crystal, symmetry, case, functional, calculated lowest direct band-gap energy E_dir [eV], observed
β-silicon nitride, #176, "under biaxial strain of +2% in the (0001) plane, other dimensions fixed", HSE06@PBE, 5.994, "unstrained Si3N4 (Fd-3m): band gap 4.85 eV (powder, soft X-ray emission and absorption)"
zinc-blende ZnS, -, pressure: 3 GPa, HSE06@PBE, 3.341, "ZnS (β, F-43m) at ambient pressure: band gap 3.6 eV (0 K)"
Y2HfSiO7, Cm, -, PBE0@PBE, 7.352, -
SiO2, P6222, +2% biaxial strain in the (11-20) plane, r2SCAN, 6.307, "unstrained SiO2 (P42/mnm): optical gap 8.75 eV (single crystal, 290 K, optical absorption threshold)"
zinc-blende beryllium telluride, -, -, r2SCAN, 4.032, smallest direct gap 4.1 eV (298 K)
Ca1 F4 Sr1, #166, -, PBE+D3(BJ), 7.015, -
Cd1 S2 Zn1, #156, fixed CdZnSe2 cell, HSE06@PBE, 1.996, -
MgZn5O6, P3m1, -2% uniaxial strain along [1-100], HSE06@PBE, 2.772, -
Ba2 O6 Sn1 Ti1, #25, "under biaxial strain of +1.5% in the (001) plane, other dimensions fixed", r2SCANh, 3.316, -
CdCO3 (cadmium carbonate), #167, fixed MgCO3 cell, HSE06@PBE, 6.298, -
Al2 In1 Sb3, #156, -, HSE06, 1.142, -
Bi2 Li1 Na1 O6, #146, -, HSE06@PBE, 1.470, -
O3 Pb1 Rb2, #36, fixed Cs2PbO3 cell, PBE, 1.217, -
C2 Si1 Sn1, #186, [1-100]–[0001] shear strain: +1.5%, LDA, 2.132, -
GaSb (gallium antimonide), -, -, PBE0, 1.772, "band gap 0.7 eV (cubic, 300 K)"
quartz-type aluminium arsenate, -, -, PBE+D3(BJ), 3.789, -
antifluorite magnesium stannide, #225, -, HSE06, 2.052, smallest direct gap 1.2 eV
Mg3Sb2, P-3m1, "-2.25% biaxial strain in the (0001) plane, other dimensions held", GW (G0W0 from PBEsol), 1.945, -
In2 S1 Se1, #160, "uniaxial strain ∥ [0001]: +1.5%, transverse dimensions constant", HSE06@PBE, 1.195, -
HfZr3O8, C222, -, PBEsol, 4.099, -
Ba6SiN2Te, P-6m2, -, HSE06, 0.792, -
Al3 N6 Sc1 Y2, #156, fixed ScIn2Al3N6 cell, HSEsol, 3.430, -
Lu1 O8 Sc1 Ta2, #3, -, mBJ, 5.399, -
Mo1 S2 Se2 W1, #187, -1.5% (0001) biaxial strain, GFN1-xTB (tight binding), 1.661, "Mo1 S2 Se2 W1 (alloy, P63/mmc): optical gap 1.74 eV (nanostructure, UV-Vis absorbance)"
Cs1 I2 Na1, #164, fixed CsInI2 cell, HSE06@PBE, 4.260, -
MgO (magnesia), -, -2.4% (001) biaxial strain, PBEsol, 4.668, unstrained MgO (Fm-3m): band gap 7.7 eV (approximate)
wurtzite cadmium(II) oxide, #186, -, HSE03, 0.898, "CdO (Fm-3m): smallest direct gap 2.26 eV (polycrystal, optical, degenerate n-type, annealed at 900 C, Burstein shifted, photocurrent spectroscopy)"
Li7 Na1 O4, #215, -, GW (G0W0 from PBE), 6.705, -
Sc4InN5, R-3m, +1.6% biaxial strain in the (0001) plane, r2SCAN, 1.927, -
Pt1 S4 Zr1, #10, -3% (100) biaxial strain, HSE06@PBE, 1.463, -
open-framework silicon (Si24), #63, -, LDA, 0.516, "smallest direct gap 1.39 eV (powder, optical absorption edge)"
Bi1 K1 Li6 O6, #166, "uniaxial strain ∥ [1-100]: +1.5%, transverse dimensions constant", HSE06@PBE, 2.967, -